According to DFT-PBEsol, ordered Cd₀.₅Zn₀.₅S [No. 156] has a formation energy of -0.69 eV per atom.
According to DFT-PBE, RuIrCuAg [P4mm] has a formation energy of 0.15 eV per atom.
In experiments on TiB (Pnma), the formation enthalpy is -160.25 kJ/mol (298 K). According to DFT-PBEsol, B27-TiB has a formation energy of -0.89 eV per atom.
At the PET-OMAD-S (machine-learned potential) level, ordered K₀.₇₅Li₁.₂₅S [No. 215] shows a formation energy of -1.04 eV per atom.
According to DFT-r2SCAN, InBP₂ [No. 166] has a formation energy of 0.48 eV per atom.
At the optB88-vdW level, HgZn₂SSe₂ [No. 119] shows a formation energy of -0.66 eV per atom.
At the DFT-PBEsol level, AlB₂P₂As [No. 119] shows a formation energy of -0.17 eV per atom.
According to DFT-PBE, ordered Mo₀.₅W₀.₅N [No. 187] has a formation energy of -0.23 eV per atom.
According to DFT-PBEsol, In₃NP₂ [No. 44] has a formation energy of -0.07 eV per atom.
At the DFT-r2SCAN level, TaMo₂Pt [No. 131] shows a formation energy of -0.22 eV per atom.
According to optB88-vdW, MoTaW2 [P4mm] has a formation energy of -0.11 eV per atom.
At the PET-OMAD-S (machine-learned potential) level, TaTiC₂ [No. 123] shows a formation energy of -0.89 eV per atom.
At the DFT-PBE level, VNbCN [No. 156] shows a formation energy of -0.75 eV per atom.
In the lab, YMg (Pm-3m) shows a formation enthalpy of -25.2 kJ/mol, or -0.1306 eV/atom (powder). At the DFT-r2SCAN level, B2 YMg shows a formation energy of -0.13 eV per atom.
According to DFT-PBEsol, NaTlO2 [R-3m] has a formation energy of -1.15 eV per atom.
At the DFT-r2SCAN level, Ta₃W₃Al₂ [No. 155] shows a formation energy of -0.14 eV per atom.
At the DFT-PBEsol level, TaRuNiAl [No. 99] shows a formation energy of -0.45 eV per atom.
At the PET-OMat-S (machine-learned potential) level, BaAg2S2 [I4/mmm] shows a formation energy of -0.85 eV per atom.
At the DFT-PBEsol level, AgTaW₂ [No. 35] shows a formation energy of 0.20 eV per atom.
At the DFT-PBE level, Hf₂TiNbN₄ [No. 119] shows a formation energy of -1.53 eV per atom.
According to PET-MAD-S 1.6 (machine-learned potential), Ca3SbCl3 [Pm-3m] has a formation energy of -2.17 eV per atom.
At the DFT-PBEsol level, K2MgF4 [I4/mmm] shows a formation energy of -3.14 eV per atom.
At the PET-MAD-S 1.6 (machine-learned potential) level, HfGa₂ [No. 191] (remark: doubtful: it relaxed to a cell whose proportions differ from the given one's by over 8%) shows a formation energy of -0.35 eV per atom.
According to DFT-PBEsol, CuNiAl₃ [No. 156] has a formation energy of -0.44 eV per atom.